DFT results

Compound, Symmetry, measured, Functional, Remark, Result
Ba3Ta4O12, "P4/mmm, tetragonal", -, r²SCAN, -, net magnetic moment 0.0 μB/atom
MgAg4Bi2, "P3, trigonal", -, r2SCAN+rVV10, -, volume 25 Å³/atom
LiAlHO, "Cm, monoclinic", -, r2SCAN+rVV10, -, density 2.31 g/cm³; energy above competing phases 58 meV/atom; cohesive energy 4.23 eV/atom; states at Fermi level 0.06 per eV per atom
LiVTe2 (101), "C2/m, monoclinic", -, r²SCAN, -, surface energy 0.3 J/m2
AgHg2AlSe4 (101), "I-42m, tetragonal", -, r2SCAN+rVV10, perhaps lowered by a distortion, surface energy 0.3 J/m2
Mg2HfAs, "Pmm2, orthorhombic", -, r2SCAN+rVV10, -, net magnetic moment 0.0 μB/atom
trirutile V2WO6, -, volume 10.54 Å³/atom (diffraction), r2SCAN+U, -, volume 11 Å³/atom
CdCo3S4, "P3m1, trigonal", -, r2SCAN+rVV10, -, volume 20 Å³/atom